La3Al2I2 (C2/m): theory against experiment

### Volume
| source | value | notes |
|---|---|---|
| PBE | 32.98 Å³/atom | calculated |
| r2SCAN+rVV10 | 32.47 Å³/atom | calculated |
| experiment | 32.04 Å³/atom | diffraction |